Computed values

r²SCAN+D3(BJ) predicts that trigonal SiH (space group P-3m1) (biaxially strained by -1% in the (0001) plane) has a mean atomic volume of 15.8 Å3/atom. In the lab, unstrained SiH (P-3m1) shows a volume of 17.15 Å³/atom (diffraction).
DFT (LDA) predicts that orthorhombic ordered In0.75Ga0.25P (space group Amm2) (biaxially strained by -1.5% in the (001) plane) has a mean atomic volume of 23.2 Å3/atom.
MACE-MPA-0 (machine-learned potential) predicts that hexagonal Na2Pt (space group P63/mmc) (biaxially strained by +1.5% in the (10-10) plane) has a mean atomic volume of 21.8 Å3/atom.
SevenNet-0 (machine-learned potential) predicts that rhombohedral Y2O3 (space group R-3c) has a mean atomic volume of 15.0 Å3/atom. In experiments on Y2O3 (Ia-3), the volume is 14.91 Å³/atom (diffraction).
SCAN predicts that cubic perovskite SrSnO3 has a mean atomic volume of 13.4 Å3/atom. Experimentally, SrSnO3 (Pnma) has a volume of 13.13 Å³/atom (diffraction).
DFT-PBE predicts that cubic LiCaTiH6 (space group F-43m) has a mean atomic volume of 11.6 Å3/atom.
DFT-PBEsol predicts that orthorhombic BaZrGe2 (space group Pmn21) has a mean atomic volume of 24.1 Å3/atom.
PET-OMAD-S (machine-learned potential) predicts that trigonal GaBAsSb (space group P3m1) has a mean atomic volume of 19.6 Å3/atom.